We ran r²SCAN+rVV10 on InAlNbTe5 (space group P2) and found that its density ρ is 5.42 g cm⁻³, its energy above the lowest-energy combination of other phases is 25 meV atom⁻¹ and its cohesive energy is 3.69 eV per atom.
We ran DFT (r2SCAN) on SrTaSO7 (space group P1) and found that its formation energy from the elements is -2.49 eV per atom.
When MgAl$_2$Se$_4$ (space group Cmmm, No. 65) is calculated with r²SCAN+rVV10, the magnetic moment per atom is 0.00 μ_B/atom.
We ran r²SCAN+rVV10 on Ti$_3$Ni$_4$As$_4$ (space group Pm, No. 6) and found that its formation energy from the elements is -0.77 eV per atom.
When CuHfF$_2$ (space group I4/mmm, No. 139) is calculated with DFT (r2SCAN), the cell volume per atom is 15.5 Å³ per atom.
We ran DFT (r2SCAN) on Ga$_2$Si (space group P-1, No. 2) and found that its formation energy from the elements is 0.12 eV per atom.
We ran r²SCAN+U on LaCo$_2$AlO$_5$ (space group C2/c, No. 15) (remark: the magnetic order is undecided) and found that its largest site-resolved magnetic moment is 2.59 μ_B, its J$_s$ is 0.00 T and its energy gain of the FM state over the most stable alternative spin configuration is -20.4 meV per magnetic atom.
When MnP (space group Pnma) is calculated with DFT-PBEsol, the formation energy from the elements is -0.71 eV per atom. Experimentally, MnP (Pnma) has a formation enthalpy of -96.3 kJ/mol (powder).
When Ca$_4$Mg$_3$H$_{14}$ (space group P-62m, No. 189) is calculated with hybrid DFT (HSE06), the computed E$_g$ is 4.21 eV.
When Au$_2$Al$_3$Si$_5$ (space group P2/c, No. 13) is calculated with DFT (r2SCAN), the magnetic moment per atom is 0.00 μ_B/atom.
When Ni3TiTe5 (space group P-1) is calculated with r²SCAN+rVV10, the density ρ is 7.22 g cm⁻³, the energy above the lowest-energy combination of other phases is 20 meV atom⁻¹, the cohesive energy is 3.98 eV per atom and the N(E$_F$) is 0.43 per eV per atom.
We ran PET-MAD, harmonic, on a structure that the potential relaxed and DFT didn't on Sc3InN4 (space group P4/nmm) and found that its MLIP-predicted lowest ω$_{opt}$(Γ) (< 0 if imaginary) is 19 cm^-1, its ω$_{max}$(Γ) (MLIP, no LO-TO splitting) is 626 cm^-1, its lowest vibrational wavenumber among modes that double the unit cell (machine-learned force field, negative when imaginary) is 9 cm^-1, its MLIP minimum phonon frequency ω$_{min}$ (negative if imaginary, otherwise 0) is 0 cm^-1, its phonon ω$_{max}$ (MLIP) is 640 cm^-1 and its ⟨ω$_{ph}$⟩ (ML potential) is 352 cm^-1.